Simulation summary

Within MS2, SnS (tin monosulfide) (space group No. 221) is found to have a mean atomic volume of 21.3 Å³/atom. Experimentally, SnS (Pnma) has a volume of 24.19 Å³/atom (diffraction).